{"formula": "CaIrO3-type Al2O3", "sg": "Cmcm", "xc": "the Bethe-Salpeter equation (on r2SCAN's bands, from G0W0's gap)", "calculated excitation energy of the lowest bright exciton (using the G0W0 quasiparticle gap) [eV]": 7.45}
{"formula": "CdNiBr4", "sg": "R-3m, no. 166", "xc": "r2SCAN+rVV10", "mass density [g cm⁻³]": 5.25, "signed distance to the hull of all other phases (positive above) [meV atom⁻¹]": 28, "cohesive energy (E_coh) [eV per atom]": 2.87}
{"formula": "LuY2C6", "sg": "I4/mmm, no. 139", "xc": "DFT (r2SCAN)", "lightness index L*": 97, "smallest principal value of ħω_p [eV]": 6.46}
{"formula": "rutile GeO2", "sg": "P42/mnm", "case": "carriers: electrons", "xc": "PBEsol, with HSE06's band energies", "electron mobility along the highest-mobility axis (full matrix elements) [cm2/V·s]": 500, "basal-plane electron mobility (tetragonal, trigonal or hexagonal crystal) [cm2/V·s]": 360, "electron mobility along the c axis of a tetragonal, trigonal or hexagonal crystal [cm2/V·s]": 500, "product of the electron mobility and the 3/2 power of the relative DOS effective mass [cm2/V·s]": 59, "electron momentum scattering time [fs]": 65, "magnitude of the Seebeck coefficient at an electron concentration of 10¹⁸ cm⁻³ in that model [uV/K]": 280}
{"formula": "strontium nitride fluoride (Sr2NF)", "sg": "I4_1/amd, no. 141", "xc": "hybrid DFT (HSE06)", "calculated band gap E_g [eV]": 2.00}
{"formula": "RbAl3Te5", "sg": "Cm", "xc": "r2SCAN+rVV10", "calculated minimum vertical gap between the valence and conduction bands [eV]": 1.49}
{"formula": "Li2LaSbSe4", "sg": "C2", "xc": "DFT (r2SCAN)", "E_form [eV per atom]": -1.34}
{"formula": "cubic double perovskite Ba2ScTaO6", "xc": "hybrid DFT (HSE06)", "cell volume per atom [A^3/atom]": 13.9}
{"formula": "ZrO(SO4)", "sg": "Cmc21", "xc": "r2SCAN+D4", "remark": "without LO-TO splitting", "highest phonon wavenumber at q = 0 (without LO–TO splitting) [cm⁻¹]": 1205}
{"formula": "La3Cu3P4", "sg": "I-43d, no. 220", "xc": "DFT (r2SCAN)", "E_form [eV per atom]": -0.99}
{"formula": "Tl2PbMo2O8", "sg": "R-3m, no. 166", "xc": "DFT (r2SCAN)", "E_form [eV per atom]": -1.79}
{"formula": "AcMgBiAs", "sg": "I4/mmm, no. 139", "xc": "r2SCAN+rVV10", "cell volume per atom [A^3/atom]": 28.2}
{"formula": "Be2PtSe3", "sg": "P-3m1, no. 164", "xc": "DFT (r2SCAN)", "cell volume per atom [A^3/atom]": 18.8}
{"formula": "LaIr3In2", "sg": "P6/mmm, no. 191", "xc": "DFT (r2SCAN)", "E_form [eV per atom]": -0.39}
{"formula": "Ta2Au7Cd6", "sg": "I4/mmm", "case": "no spin", "xc": "r2SCAN+rVV10", "mass density [g cm⁻³]": 14.58, "cohesive energy (E_coh) [eV per atom]": 3.57, "density of states at the Fermi level [per eV per atom]": 0.426}
{"formula": "K3CuAu2As2", "sg": "C2/m, no. 12", "xc": "r2SCAN+rVV10", "E_form [eV per atom]": -0.50}
{"formula": "KAlF4", "sg": "Cmcm", "xc": "DFT (r2SCAN)", "cell volume per atom [A^3/atom]": 13.7, "lab value": "KAlF4 (P4/mbm): volume 13.05 Å³/atom (diffraction)"}
{"formula": "Pt3AuB", "sg": "P-62m, no. 189", "xc": "DFT (r2SCAN)", "root-mean-square Fermi speed ⟨v_F²⟩^(1/2) [10⁵ m/s]": 6.51}
{"formula": "Zr5Si3B", "sg": "P6_3/mcm, no. 193", "xc": "PBEsol, quasi-harmonic to first order", "PBEsol coefficient of linear thermal expansion (CLTE) at room temperature, averaged over the three axes [ppm/K]": 6.7, "average α_L (PBEsol, 300–1000 K) [ppm/K]": 7.3, "average Grüneisen parameter at room temperature (PBEsol)": 1.34, "thermal pressure coefficient αK_T at room temperature (PBEsol) [MPa/K]": 2.92}
{"formula": "BaSn(PO4)2", "sg": "C2/m, no. 12", "xc": "DFT (r2SCAN)", "high-frequency dielectric constant ε_∞": 2.81}
{"formula": "AcRu2Ga2B", "sg": "P4/mmm", "xc": "DFT (r2SCAN)", "mass density [g cm⁻³]": 9.29, "cohesive energy (E_coh) [eV per atom]": 5.29, "density of states at the Fermi level [per eV per atom]": 0.21}
{"formula": "AgBe2AlS4", "sg": "R3m, no. 160", "xc": "a learned potential, harmonic, on a structure that the potential relaxed and DFT didn't", "lowest zone-center optical phonon frequency (MLIP, imaginary shown as negative) [cm⁻¹]": 25, "highest Γ-point phonon frequency without LO-TO splitting (machine-learning potential) [cm⁻¹]": 614, "lowest vibrational wavenumber among modes that double the unit cell (machine-learned force field, negative when imaginary) [cm⁻¹]": 14, "imaginary soft-mode frequency from an ML potential (most negative value, 0 if none) [cm⁻¹]": 0, "MLIP maximum phonon frequency [cm⁻¹]": 657, "mean phonon frequency ⟨ω⟩ (MLIP) [cm⁻¹]": 317}
{"formula": "Li3Cu6Cl5", "sg": "P4/mmm", "xc": "optB86b-vdW", "mass density [g cm⁻³]": 4.26, "signed distance to the hull of all other phases (positive above) [meV atom⁻¹]": 68, "density of states at the Fermi level [per eV per atom]": 0.22}
{"formula": "La2TiO4S", "sg": "Imm2", "xc": "DFT (r2SCAN)", "calculated Kane energy at the minimum direct band gap [eV]": 0.08}